Calculated properties

Compound & Symmetry & Case & measured & Method & Result \\
\hline
BeZn3Te4 & I-42m, No. 121 & - & - & r²SCAN+rVV10 & B0 54 GPa \\
strontium tellurate (SrTeO4) & Pbcn, No. 60 & - & - & r²SCAN+rVV10 & heat of formation -2.0 eV atom⁻¹ \\
Ta7ThLa7SiO32 & P1, No. 1 & (001)-oriented surface & - & PBEsol & surface energy per unit area 1.0 J/m² \\
BiBO (BiB3O6) & C2, No. 5 & - & band gap = 4.55 eV (single crystal) & HSE06 & calculated bandgap energy 5.2 eV \\
Co16Nb15TiGe12Si4 & I-43m, No. 217 & - & - & r2SCAN & mean formation energy of a set of vacancies 2.85 eV \\
SrY8Si9 & Cmcm & - & - & LDA & net spin moment 0.0 μB/atom \\
PbAl7Ga7CdAs16 & C2, No. 5 & (100)-oriented surface & - & r2SCAN & surface energy per unit area 0.7 J/m² \\
Zn3As2Se6 & I-43m, No. 217 & (100)-oriented surface & - & r²SCAN+rVV10 & surface energy per unit area 0.6 J/m² \\